## Ta2Ti2CN (Cmm2, #35), m/n superlattice, m = 2, n = 2
PET-OMat-S (machine-learned potential) results
volume: 13.3 Å³ per atom

## HfSiC2 (P6_3mc, #186)
PET-OMat-S (machine-learned potential) results
volume: 13.4 Å³ per atom

## ordered Hf0.5Zr0.5Cl4 (P2, #3), m/n superlattice, m = 1, n = 1
r²SCAN+D3(BJ) results
volume: 27.1 Å³ per atom

## 3R-MoSSe
LDA results
volume: 18.2 Å³ per atom

## CaZrIr4 (F-43m), 1 + 1 superlattice
PBEsol results
volume: 16.9 Å³ per atom

## AlGaIn2Sb4 (P-4m2, #115)
r2SCAN results
volume: 32.1 Å³ per atom

## ordered W0.25Mo0.75 (P4/mmm, #123)
optB88-vdW results
volume: 16.0 Å³ per atom

## half-Heusler lanthanum platinum bismuthide
PBE results
volume: 28.2 Å³ per atom

## CaBrCl (P2/m), 1 + 1 superlattice
PBEsol results
volume: 30.1 Å³ per atom

## rhombohedral AlBiO3 (R3c, #161)
SevenNet-0 (machine-learned potential) results
volume: 11.3 Å³ per atom

## GaInAsP (Pmm2, #25), m/n superlattice, m = 3, n = 3
PBEsol results
volume: 24.3 Å³ per atom

## Ni4PtPdCo2 (P2/m, #10), m/n superlattice, m = 1, n = 1
EAM (force field) results
volume: 11.9 Å³ per atom

## Pb2Sn2S2SeTe (Pm, #6), m/n superlattice, m = 2, n = 2
PBEsol results
volume: 27.8 Å³ per atom

## BAlAs2 (P3m1, #156)
LDA results
volume: 17.6 Å³ per atom

## V2Cs2I3Br3 (P-6m2, #187), m/n superlattice, m = 1, n = 1
PBEsol results
volume: 35.0 Å³ per atom

## Al2AsPS4Se4 (P-4, #81), m/n superlattice, m = 2, n = 2
PBE+D3(BJ) results
volume: 25.3 Å³ per atom

## Zn2Mg2S3Se (Cm, #8), m/n superlattice, m = 4, n = 4
r2SCAN results
volume: 21.8 Å³ per atom

## TiW2 (Fmmm)
PBE results
volume: 16.3 Å³ per atom

## ordered CdS0.75Se0.25 (Amm2, #38)
Stillinger-Weber (force field) results
volume: 25.5 Å³ per atom

## rock-salt ZrN (Fm-3m)
LAK results
volume: 12.4 Å³ per atom
lab value: volume 11.99 Å³/atom (diffraction)

## Hf4CN3 (C2/m, #12)
r2SCAN results
volume: 11.7 Å³ per atom

## ordered In0.5Ga0.5S (Pmn2_1, #31)
PBEsol results
volume: 21.1 Å³ per atom

## HfWN2 (P-6m2)
PET-MAD-S 1.6 (machine-learned potential) results
volume: 10.6 Å³ per atom

## NbReP2 (Pmm2)
PBEsol results
volume: 14.6 Å³ per atom

## CsKSn2I6 (P4/mmm), 2 + 2 superlattice
PBE results
volume: 49.7 Å³ per atom

## ordered Zr0.5Ti0.5Se2 (P-3m1, #164), m/n superlattice, m = 2, n = 2
GFN1-xTB (tight binding) results
remark: doubtful: it relaxed to a cell whose proportions differ from the given one's by over 8%
volume: 21.7 Å³ per atom
lab value: Zr0.5Ti0.5Se2 (P2/m): volume 23.13 Å³/atom (diffraction)

## PtNiZr2Ge2 (P-4m2, #115), m/n superlattice, m = 1, n = 1
PBEsol results
volume: 17.9 Å³ per atom

## Ruddlesden–Popper Ta2SrLi2O7 (I4/mmm, #139)
SevenNet-l3i5 (machine-learned potential) results
volume: 12.3 Å³ per atom
lab value: volume 11.83 Å³/atom (diffraction)

## ZrNbCN (Pmm2), 4 + 4 superlattice
PBE results
volume: 11.8 Å³ per atom

## ordered GaSb0.25As0.75 (P3m1, #156)
PET-MAD-S 1.6 (machine-learned potential) results
volume: 24.3 Å³ per atom

## ordered InP0.5As0.5 (Pmn2_1, #31)
PBE results
volume: 28.0 Å³ per atom

## ordered Si0.5Ge0.5S2 (Pccm, #49), m/n superlattice, m = 1, n = 1
PBE+D3(BJ) results
volume: 24.6 Å³ per atom